Computed values

Compound & Symmetry & System & Functional & Remark & Result & observed \\
\hline
Ga5P2As3 & R3m & - & PBE+D3 & - & formation energy -0.39 eV/atom & - \\
ordered Ge0.5Si0.5O2 & P63, #173 & - & r2SCANh & - & calculated band gap 5.86 eV & - \\
bcc Na & - & - & MS2 & - & volume 38.4 Å³/atom & volume 37.98 Å³/atom (78 K, diffraction) \\
ordered CuAl0.5Ga0.5O2 & P-3m1, #164 & - & PBEsol & - & volume 10.4 Å³/atom & - \\
Ba2O6SnZr & Fm-3m, #225 & - & r2SCAN & - & volume 14.5 Å³/atom & - \\
AsF5InO & C2/m, #12 & - & PBE & doubtful: it includes the strain energy of another functional's geometry & formation energy -1.93 eV/atom & - \\
O6Pb2SnTi & P4mm, #99 & - & LDA & - & calculated smallest direct gap 2.237 eV & - \\
Ru4Ge3C & R3 & +1% uniaxial strain along [0001] & revTPSS & doubtful: the gap is so narrow that the bands may be crossed or inverted & calculated band gap 0.02 eV & - \\
SeSnTe4Zn4 & P4mm, #99 & - & PBE & - & volume 28.6 Å³/atom & - \\
rock-salt HfN & Fm-3m, #225 & - & PBE & - & density of states within about 0.2 eV of the Fermi level 0.303 states/eV per atom; mean Fermi velocity 10.94 10⁵ m/s; shear modulus (Hill average) 161.1 GPa; Young's modulus (Hill average) 402.8 GPa; elastic constant C11 581.9 GPa; elastic constant C12 112.8 GPa & shear modulus 174 GPa (rock salt), Young's modulus 464 GPa (NaCl type), C11 679 GPa (295 K, neutron scattering), C12 119 GPa (295 K, neutron scattering) \\
C6PbSi5 & P3m1, #156 & under biaxial strain of -1.2% in the (0001) plane & PBE & - & energy relative to the unstrained cell 5.065 meV/atom; mean in-plane stress, positive in tension -5.963 GPa & - \\
O6Pb2ScTa & Pmm2, #25 & - & r2SCAN & - & formation energy -2.61 eV/atom & - \\
O2Ti-II & - & - & PBE & - & volume 10.5 Å³/atom & O2Ti (P42/mnm): volume 10.41 Å³/atom (diffraction) \\
Fe2NiCu & Cm & - & EAM (force field) & - & volume 11.7 Å³/atom & - \\
Ag2Al3Co2 & Cm, #8 & +1% axial strain in the [001] direction & PBE & - & density of states within about 0.2 eV of the Fermi level 0.494 states/eV per atom; energy relative to the unstrained cell 0.469 meV/atom; uniaxial stress, positive in tension 1.079 GPa & - \\
SeZn & P4/nmm, #129 & - & PBE+D3(BJ) & - & calculated band gap 1.54 eV & SeZn (F-43m): band gap 2.6 eV (300 K) \\
SSeZr & P3m1, #156 & in the SnSSe lattice & PBE+D3(BJ) & - & elastic constant C33 38.85 GPa; elastic constant C44 8.55 GPa & - \\
CsLiCrO4 & F-43m & +3% biaxial strain in the (111) plane, other dimensions held & PBE & without LO-TO splitting & highest zone-center phonon 896 cm-1 & - \\
AgLi2Sn & Fm-3m, #225 & - & PBE & - & density 5.710 g/cm³; mean distance to the nearest neighbour 2.832 Å; lattice constant a 6.540 Å; mean distance from the Li site to its 8 nearest neighbours 2.832 Å & a = 6.565 Å (diffraction) \\
C5Cr2Ta2Ti & I4/mmm, #139 & in the Ta2W2TiC5 lattice & PBEsol & - & magnetic moment 0.37 μB/atom & - \\
ordered In0.6Ga0.4As & R3m, #160 & - & TPSS & doubtful: it includes the strain energy of another functional's geometry & formation energy -0.23 eV/atom & - \\
Ta2Nb3C5 & Immm & -0.75% uniaxial strain along [100] & PBEsol & - & volume 10.9 Å³/atom & - \\
NaSb & P21/c & - & PBE & - & formation energy -0.33 eV/atom & formation enthalpy -66.2 kJ/mol \\
ordered W0.5Mo0.5O3 & P4/nmm, #129 & under biaxial strain of +0.5% in the (110) plane & PBE & - & calculated smallest direct gap 0.356 eV & - \\